First-principles data

Formula & Space group & Method & Result & observed \\
\hline
tetragonal Ca$_2$Cl$_3$F & P4$_2$/mcm & r2SCAN+rVV10 & formation energy -3.02 eV per atom & - \\
Rh5Be4Si & R-3m & r²SCAN & computed band gap 0.00 eV & - \\
BaAuRuO5 & Imma & r²SCAN & density 7.48 g/cm³; energy above competing phases 30 meV/atom; cohesive energy 4.69 eV/atom & - \\
rhombohedral AuHg$_3$As$_2$Cl & R-3m & HSE & computed band gap 1.10 eV & - \\
NiBi2 & P21/m & r2SCAN+rVV10 & magnetic moment 0.00 μB per atom & - \\
rhombohedral Ag$_3$VO$_4$ & R3c & HSE & computed least direct gap 2.53 eV & - \\
CsSrBi & P-62m & r2SCAN+rVV10 & density 5.22 g/cm³; energy above competing phases 143 meV/atom; cohesive energy 2.52 eV/atom & - \\
tetragonal NaBaPO$_4$ & I-4 & GGA-PBE & formation energy -2.53 eV per atom & - \\
rhombohedral NiSc$_2$TiO$_6$ & R3 & r2SCAN+U & density 4.47 g/cm³; energy above competing phases 24 meV/atom & - \\
monoclinic Li$_2$Fe$_3$RuO$_8$ & C2/m & r2SCAN+U & magnetic moment 0.14 μB per atom & - \\
triclinic Cs$_4$NiO$_5$ & P-1 & r2SCAN+U & computed least direct gap 0.63 eV & - \\
tetragonal Li$_2$CaZrO$_4$ & I-4m2 & r²SCAN & volume 11.8 Å³ per atom & - \\
cubic Rb$_2$MgBeF$_6$ & Fm-3m & r2SCAN0 & volume 11.8 Å³ per atom & - \\
triclinic CuMoF$_6$ & P-1 & r2SCAN+U & volume 12.9 Å³ per atom & - \\
cotunnite-type ZrO$_2$ & - & HSE & computed least direct gap 4.44 eV & ZrO2 (monoclinic, P21/c): smallest direct gap = 5.3 eV (electron energy loss spectroscopy) \\
Rb2SmScSe4 & R-3m & r2SCAN+rVV10 & density 4.82 g/cm³; energy above competing phases 19 meV/atom & - \\